First-principles data

* LiNbO3-type LiO3Ta: HSE06 theoretical band gap 5.42 eV [measured: band gap 4.8 eV (powder, UV-vis diffuse reflectance)]
* LiNbIrAl (space group F-43m): r2SCAN+rVV10 bulk modulus 184 GPa
* Hg2Ir3Sc4 (space group No. 139): r²SCAN volume 18.3 Å³ per atom
* As16P2S15Si15 (space group No. 1): rev-vdW-DF2 energy of formation -0.25 eV per atom
* KMgBO3 (space group P213): r²SCAN energy of formation -2.64 eV per atom
* Li4MgN6Zr3 (space group No. 143): r²SCAN volume 11.0 Å³ per atom
* La6MoO12 (space group No. 148): r²SCAN energy of formation -3.44 eV per atom
* Ti2Ta3Ni13Te2 (space group P-4m2), (001) surface, no spin: r²SCAN work function 4.57 eV
* BiLiMg4Te3 (space group No. 160): HSE06 theoretical least direct gap 2.15 eV, theoretical band gap with spin-orbit coupling 1.68 eV
* Cs2Sb3As3Te (space group P21/c): r2SCAN+rVV10 net moment 0.00 μB per atom
* Ge2MnVZr2 (space group No. 115), (111) slab: r²SCAN surface energy 1.63 J/m²
* HfNi3 (space group P63/mmc), (0001) surface, no spin: r²SCAN work function 4.76 eV
* Ca3OSi (space group No. 62): r2SCAN+rVV10 net moment 0.00 μB per atom
* ordered MoSe0.5S1.5 (space group No. 62): r²SCAN bulk modulus 40 GPa
* Bi2GeNiO6 (space group No. 146): r²SCAN density 8.95 g/cm³, energy above competing phases 66 meV/atom, cohesive energy 4.42 eV/atom
* Ge3SiO (space group P3): HSE06 theoretical band gap 0.94 eV